[r2SCAN] orthorhombic GdScS3 (space group Pnma): V/N = 21.6 Å³ per atom; vs experiment: volume 21.24 Å³/atom (diffraction)